| Compound | Symmetry | Theory | Average volume per atom [Å³ per atom] | measured |
|---|---|---|---|---|
| Cr12IrRh3 | Fm-3 | r²SCAN | 12.1 | - |
| Sc3Hf2N4 | C2/m | PET-OMAD-S (machine-learned potential) | 12.5 | - |
| MnNiGe | Cmcm | GGA-PBEsol | 12.0 | - |
| MgS | F-43m | PET-OMat-S (machine-learned potential) | 23.1 | MgS (Fm-3m): volume = 17.61 Å³/atom (diffraction) |